Calculated properties

Task: estimate the PET-OMAD-S+D3(BJ) (machine-learned potential) result for ordered In0.5Ga1.5Se2Te in Cm (remark: without LO-TO splitting).
Answer: highest Γ-point phonon frequency 275 1/cm

Q: What does HSE06 give for Y2CoPt in P4/mmm (remark: without LO-TO splitting)?
A: The highest Γ-point phonon frequency is 189 1/cm.

Q: What does r2SCAN give for Mg4Nb2O9 in P3?
A: The hole effective mass m_h* harmonically averaged over directions is 1.546 m_e and the ΔE vs. P-3c1 order is 104.6 meV per atom.

Q: What does SOGGA give for TaRuCoAl9 in R3 (remark: doubtful: it includes the strain energy of another functional's geometry)?
A: The formation energy is -0.23 eV per atom.

Task: estimate the SCAN+rVV10 result for SrMgCr2O8 in I-4m2.
Answer: calculated min. direct gap 2.439 eV

Experiment gives CoPd (phase not stated) an ordered moment of 2 μB (for Co, neutron diffraction).
Q: What does PBEsol+SOC give for CoPd in P4/nmm?
A: The average DOS within approximately ±0.2 eV of the Fermi level is 0.993 states/eV per atom, the largest local spin magnetic moment μ_spin is 1.812 Bohr magnetons and the maximum on-site orbital magnetic moment (absolute value) is 0.080 Bohr magnetons.

In the lab, Mn3Si2Te6 (P-31c) shows an ordered moment of 4.2 μB (single crystal, for Mn, 4 K, single-crystal neutron diffraction).
Task: estimate the LDA result for Mn3Si2Te6 in P-31c (remark: not the ground state).
Answer: average DOS within approximately ±0.4 eV of the Fermi level 0.612 states/eV per atom, degree of spin polarisation around E_F -16.96 % and largest local spin magnetic moment μ_spin 4.083 Bohr magnetons

Q: What does r2SCAN give for PbCl2-type CdF2 (biaxial ε_∥ = +3%, (010) plane) (remark: doubtful: two programs disagree under PBEsol)?
A: The hole effective mass m_h* harmonically averaged over directions is 5.735 m_e.

Task: estimate the PBEsol result for Ca2Ti2O5 in P4/mmm.
Answer: bulk modulus B 152 GPa

Q: What does WC give for SrTaO3 in I4/mcm?
A: The average DOS within approximately ±0.2 eV of the Fermi level is 0.245 states/eV per atom.

Q: What does PET-OMAD-S (machine-learned potential) give for Cd2AsCl in R3m?
A: The lowest ω_opt(Γ) (< 0 if imaginary) is 23.98 1/cm.

Task: estimate the r2SCAN result for PbSbAsO6 in P312.
Answer: average volume per atom 13.7 A^3/atom

Task: estimate the PBEsol result for Cd2SiTe4 in I-42m.
Answer: static k value 11.5

Task: estimate the WC result for ordered Sn0.5Ge1.5C in P3m1.
Answer: average DOS within approximately ±0.2 eV of the Fermi level 0.127 states/eV per atom

Task: estimate the r2SCAN+rVV10 result for ordered Sc2P0.5As0.5Bi in P2/m (biaxial ε_∥ = -1%, (010) plane).
Answer: average DOS within approximately ±0.2 eV of the Fermi level 0.206 states/eV per atom

Experimentally, unstrained V3B2 (P4/mbm) has a band gap of 0 eV (metallic, no gap).
Q: What does HSE06 give for V3B2 in P4/mbm (biaxial ε_∥ = -1.6%, (001) plane)?
A: The calculated band gap is 0.00 eV.

Q: What does PBEsol give for Cd3MgS2Se2 in Cmmm (+1% uniaxial strain along [010])?
A: The average volume per atom is 20.6 A^3/atom.

Q: What does PET-OMAD-S (machine-learned potential) give for CuIn3Sb2Te2 in P-4m2 (remark: without LO-TO splitting)?
A: The highest Γ-point phonon frequency is 182 1/cm.

As measured, unstrained SnS (orthorhombic, Pnma) has a hole mass of 0.95 m_e (density-of-states).
Q: What does mBJ give for beta-SnS in Cmcm (+1% biaxial strain in the (010) plane)?
A: The hole effective mass m_h* harmonically averaged over directions is 0.174 m_e.

Q: What does r2SCAN give for MnPd8 in I4/mmm (-1% biaxial strain in the (110) plane)?
A: The magnetic moment is 0.76 μB/atom.

Task: estimate the rev-vdW-DF2 result for IrB in Cmcm (+1.5% biaxial strain in the (010) plane).
Answer: calculated band gap 0.00 eV

Q: What does rVV10 give for tetragonal CHN in I4mm?
A: The lowest ω_opt(Γ) (< 0 if imaginary) is 221.2 1/cm.

Task: estimate the HSE06+D3 result for C6H6In2F2Se4 in P-1 (at 1 GPa).
Answer: calculated band gap 3.75 eV

Q: What does PBEsol give for IrZn7 in Fm-3m?
A: The bulk modulus B is 134 GPa.

Task: estimate the PBEsol result for SrSnZr2O6 in R3 (under an applied pressure of 16 GPa).
Answer: average volume per atom 12.5 A^3/atom

Task: estimate the HSE06 result for K6AsBi in P-6m2 (biaxial ε_∥ = -1%, (10-10) plane).
Answer: calculated band gap 0.53 eV

Q: What does r2SCAN give for CsUO3Br in P2_1/m (uniaxial strain ∥ [010]: +3%, transverse dimensions constant)?
A: The lowest ω_opt(Γ) (< 0 if imaginary) is 25.70 1/cm, the average ε_∞ is 3.360 and the mean long-wavelength refractive index is 1.833.

Task: estimate the RPA@r2SCAN result for LaNi2In in Amm2.
Answer: formation energy -0.30 eV per atom

Q: What does MACE-MPA-0 (machine-learned potential) give for Nb2Co3Al in Cmmm?
A: The formation energy is -0.23 eV per atom.

Task: estimate the PET-OMat-S (machine-learned potential) result for Nb4Mo3Co2 in P-3m1.
Answer: lowest ω_opt(Γ) (< 0 if imaginary) 104.7 1/cm

Task: estimate the r2SCAN+SOC result for MnS2 in P4_2/mnm.
Answer: magnetic moment 0.00 μB/atom

Task: estimate the HSE06 result for GeSb4Se7 in P-3m1 (uniaxial strain ε = +1.5% along [1-100]).
Answer: calculated min. direct gap 0.343 eV